DFT results

* ZrO2(010) surface in Pca2_1, no. 29, 15.3 Å film: HSE06@PBE theoretical lowest direct bandgap 5.146 eV; vs expt.: bulk ZrO2 (monoclinic, P21/c): smallest direct gap = 5.3 eV (electron energy loss spectroscopy)
* HfGeSiN4 in I2_12_12_1, no. 24: MACE-MPA-0 (machine-learned potential) (remark: doubtful: it relaxed to a cell whose proportions differ from the given one's by over 8%) E_form -0.83 eV/atom
* NbCo2Al in P4/mmm, no. 123: PW91 DOS near EF (about ±0.2 eV) 0.744 states/eV per atom, mean magnitude of the group velocity on the Fermi surface 3.798 10⁵ m/s
* GeCSi6O16 in P-4, no. 81: r2SCAN+rVV10 (remark: doubtful: it includes the strain energy of another functional's geometry) excess enthalpy over a mechanical mixture of P-4 GeSi3O8 and P-4 CSi3O8 -0.404 meV/atom
* CsCl-type CsBr in Pm-3m, (110) surface, 12.0 Å film: HSE06@PBE theoretical band gap 5.05 eV; vs expt.: bulk CsBr (Pm-3m): band gap = 7.3 eV
* TaTiRu2, (110) slab, about 9 Å thick, with Ni for the outermost Ru: DFT (LDA) DOS near EF (about ±0.2 eV) 1.078 states/eV per atom
* Sn2SiGe3(100) surface in Imm2, no. 44, 4.2 Å film, hydrogen-capped: DFT (r2SCAN) CBM depth below vacuum 3.57 eV
* ordered Ba0.5Sr0.5Zr0.5Ti0.5O3 in F-43m, no. 216: DFT (r2SCAN) (remark: doubtful) hole effective mass (harmonic mean over directions) 1.242 m0
* ordered Ga0.5Al0.5P0.5As0.5(11-20) surface in P3m1, no. 156, 9.8 Å film: HSE06@PBE theoretical band gap 2.05 eV
* gamma-CuBr(110) surface in F-43m, no. 216, 8.1 Å film: DFT-PBE mean NN distance 2.356 angstrom, vertical distance between the film's topmost and bottommost nuclei 6.776 angstrom, shortest interatomic distance 2.333 angstrom
* K3P in P63/mmc, (0001) surface, 10.1 Å film: PET-OMat-S (machine-learned potential) specific surface energy 0.19 J/m^2
* SnSSe in Imma, (110) surface, 8.0 Å film: DFT (LDA) theoretical band gap 0.57 eV; vs expt.: SnSSe (alloy, P-3m1): band gap = 1.59 eV (nanostructure, diffuse reflectance)